Simulation summary

- magnesium selenide MgSe2 in Pnnm: r2SCAN volume 23.1 Å^3/atom
- Zn2Ge3O8 in Pmn2_1: r2SCAN volume 10.0 Å^3/atom; vs lab value: Zn2Ge3O8 (P4332): volume = 10.65 Å³/atom (diffraction)
- thorium ruthenium boride ThRu2B2 in Fddd: r2SCAN volume 14.9 Å^3/atom
- lutetium nickel antimonide Lu2NiSb2 in I-42d: r2SCAN+rVV10 volume 23.1 Å^3/atom
- Rh-Ag-Sn compound Rh3AgSn2 in C2/m: r2SCAN volume 16.2 Å^3/atom
- AgTaF6 in Ia-3: r2SCAN+rVV10 volume 14.1 Å^3/atom; vs lab value: AgTaF6 (P42/mcm): volume = 14.98 Å³/atom (diffraction)
- sodium tin sulfide Na4SnS4 in P-42_1c: r2SCAN+rVV10 volume 23.2 Å^3/atom
- LiBiCuSbS4 in Pmn2_1: r2SCAN+D4 volume 21.8 Å^3/atom
- copper germanide Cu7Ge in Fm-3m: r2SCAN volume 11.8 Å^3/atom
- TaNb2Sn in P4/nmm, no spin: r2SCAN volume 19.1 Å^3/atom
- CoSiN2 in Pna2_1: r2SCAN+rVV10 volume 10.1 Å^3/atom
- cadmium aluminum tin oxide CdAl12Sn5O24 in Pm: r2SCANh volume 13.8 Å^3/atom
- promethium titanium oxide Pm2Ti2O7 in P2_1: r2SCAN volume 12.2 Å^3/atom
- La16Ga8AsN23 in P2: r2SCAN+rVV10 volume 16.0 Å^3/atom
- La2AsO2 in P4_2/mnm, no spin: r2SCAN volume 22.9 Å^3/atom
- potassium scandium magnesium boride KSc9Mg9B30 in P31m: LDA volume 12.0 Å^3/atom
- lithium rhenium oxide LiReO4 in I4_1cd: r2SCAN volume 13.7 Å^3/atom; vs lab value: LiReO4 (P-1): volume = 14.47 Å³/atom (diffraction)
- garnet-type Cd3Sc2Ge3O12: r2SCAN volume 12.1 Å^3/atom; vs lab value: volume = 12.08 Å³/atom (diffraction)
- titanium ruthenium oxide Ti4RuO2 in I4/mmm: r2SCAN volume 12.0 Å^3/atom
- Ca2SiSe4 in Pnma: r2SCAN volume 28.4 Å^3/atom
- SnMoO4F2 in P-1: HSEsol volume 14.1 Å^3/atom
- La12GaSn2VO24 in R-3: r2SCAN volume 16.9 Å^3/atom
- ordered In1.875Ga0.125O3 in R-3: r2SCAN volume 12.9 Å^3/atom
- Zn4PSeSCl in Pmmn: HSE06 volume 22.0 Å^3/atom
- GaSiO3 in P-31m: r2SCAN volume 11.4 Å^3/atom
- osarsite (OsAsS): r2SCAN volume 16.4 Å^3/atom
- Ag8CdIn7Te8S7At in P1: HSEsol volume 28.9 Å^3/atom
- β-Li3N in P6_3/mmc: r2SCAN volume 8.4 Å^3/atom; vs lab value: Li3N (P6/mmm): volume = 11.36 Å³/atom (diffraction)
- NbMoAs2S4 in P-1: r2SCAN volume 21.1 Å^3/atom
- Ta-Pt-Zn compound Ta4PtZn2 in P6_222: r2SCAN volume 16.2 Å^3/atom
- calcium gallium nitride Ca3Ga2N4 in I4_1/acd: r2SCAN volume 13.8 Å^3/atom
- Cd31RhTe24Se8 in Cmm2: r2SCAN+rVV10 volume 32.7 Å^3/atom